First-principles data

Q: What does DFT (PBEsol) give for KNa<sub>2</sub>SbS<sub>2</sub>Se<sub>2</sub> (space group Fmm2, #42)?
A: The electron effective mass is 0.78 m_e.

Q: What does rVV10 give for SrPdTe (space group F-43m, #216) (same cell size and shape as CaPdTe) (remark: without LO-TO splitting)?
A: The highest zone-center phonon is 166 cm-1.

Task: estimate the WC result for In<sub>2</sub>GaP<sub>2</sub>Bi (space group Cm, #8) (remark: doubtful: it includes the strain energy of another functional's geometry).
Answer: formation energy -0.11 eV/atom

Q: What does r2SCAN meta-GGA give for Ga4Al2P3As3 (space group P-4m2) (+3% uniaxial strain along [100])?
A: The lowest optical phonon at the zone centre (negative if imaginary) is 62.00 cm⁻¹, the mean electronic relative permittivity is 9.551 and the long-wavelength refractive index (mean over directions) is 3.091.

Task: estimate the DFT (PBEsol) result for IrAu3 (space group I4/mmm).
Answer: resistivity at 300 K 15.4 μΩ cm

Q: What does GW (G0W0@HSE06) give for Cu4Zn2Si2Se5S3 (space group P1) (+4.5% shear strain between [001] and [100])?
A: The theoretical band gap is 2.16 eV.

Q: What does r2SCAN meta-GGA give for TiW<sub>2</sub>Sn (space group Ama2, #40)?
A: The volume is 16.8 Å³/atom.

Experimentally, unstrained Sc2S3 (Fddd) has a band gap of 2.8 eV.
Q: What does RS-DDH give for scandium sesquisulfide (space group R-3c, #167) (+1.6% equibiaxial strain in (11-20), other strain components zero)?
A: The theoretical smallest direct gap is 2.792 eV.

Task: estimate the r2SCAN meta-GGA result for Si<sub>2</sub>Sb<sub>2</sub>Te<sub>5</sub>Se (space group P1, #1) (remark: doubtful: it includes the strain energy of another functional's geometry).
Answer: formation energy -0.18 eV/atom

Task: estimate the HSE06 hybrid DFT result for YPdAs (space group P-6m2, #187).
Answer: theoretical band gap 0.00 eV

Task: estimate the PBEsol+D3(BJ) result for BSF (space group Amm2, #38).
Answer: volume 16.7 Å³/atom

Q: What does PET-MAD-S 1.6 (machine-learned potential) give for Au<sub>3</sub>Cu (space group Pm-3m, #221) (+2% biaxial strain parallel to (110))?
A: The energy relative to the unstrained cell is 5.629 meV/atom and the mean in-plane stress, positive in tension is 2.943 GPa.

Q: What does MACE-MPA-0 (machine-learned potential) give for Ca2GdO3 (space group P-3m1) (remark: not the ground state; without LO-TO splitting)?
A: The highest zone-center phonon is 362 cm-1.

Task: estimate the r²SCAN+D3(BJ)-ATM result for BeHgS<sub>2</sub> (space group Cm, #8) (+1.5% equibiaxial strain in (001), other strain components zero).
Answer: mean electronic relative permittivity 6.699 and long-wavelength refractive index (mean over directions) 2.588

In the lab, SnS2 (P-3m1) shows a highest zone-centre phonon of 339 cm⁻¹ (single crystal, room-temperature far-infrared reflectivity).
Q: What does DFT (PBEsol) give for tin(IV) sulfide (space group Pbcn, #60) (remark: without LO-TO splitting)?
A: The highest zone-center phonon is 337 cm-1.

Experiment gives MgO (rocksalt, Fm-3m) a highest zone-centre phonon of 396.5 cm⁻¹ (single crystal, 295 K, infrared reflectance).
Q: What does DFT (PBEsol) give for SOD-magnesia (remark: without LO-TO splitting)?
A: The highest zone-center phonon is 686 cm-1.

Q: What does DFT-LDA give for Rh3Pd3Zn3InGa2 (space group Cmm2) (at 8 GPa)?
A: The theoretical band gap is 0.00 eV.

Q: What does r2SCAN meta-GGA give for CdZn2Te3 (space group P3m1) (at 1.5 GPa) (remark: without LO-TO splitting)?
A: The highest zone-center phonon is 193 cm-1.

Q: What does rVV10 give for SnHf2S2Se4 (space group C2)?
A: The formation energy is -1.01 eV/atom.

Q: What does MACE-MPA-0 (machine-learned potential) give for Y<sub>2</sub>ScAu<sub>3</sub>O<sub>6</sub> (space group C2/m, #12)?
A: The lowest optical phonon at the zone centre (negative if imaginary) is 44.89 cm⁻¹.

Task: estimate the PET-OMAD-S (machine-learned potential) result for La<sub>3</sub>Bi<sub>2</sub>Se (space group Immm, #71).
Answer: formation energy -1.23 eV/atom

As measured, ZnO (P63mc) has a band gap of 3.2 eV (wurtzite).
Q: What does r²SCANh give for zinc(II) oxide?
A: The theoretical smallest direct gap is 2.111 eV.

Task: estimate the DFT (PBEsol) result for Pb3CdTe4 (space group C2/m).
Answer: volume 31.7 Å³/atom

Q: What does HSE06 hybrid DFT give for Al4InNPAs3 (space group Cm)?
A: The theoretical band gap is 1.45 eV.